Simulation summary

We ran GGA-PBE on Fe6LiGe3Si (space group R3m, rhombohedral) (-2.4% [0001] uniaxial strain) and found that its mean atomic volume is 12.5 A^3/atom.
We ran WC on TaO (space group Pm-3m, cubic) and found that its mean atomic volume is 12.4 A^3/atom. Measurements on TaO (Fm-3m) find a volume of 10.50 Å³/atom (diffraction).
When Ni3PdSi4 (space group Pm, monoclinic) is calculated with GGA-PBE, the mean atomic volume is 13.0 A^3/atom.
When NbTaLi2O6 (space group R3, rhombohedral) (-1% [0001] uniaxial strain) is calculated with GGA-PBE, the mean atomic volume is 10.9 A^3/atom.